Na3B20 (Cmmm): theory against experiment

Volume
- calculated, r2SCAN: 9.48 Å³/atom
- measured: 9.62 Å³/atom (diffraction)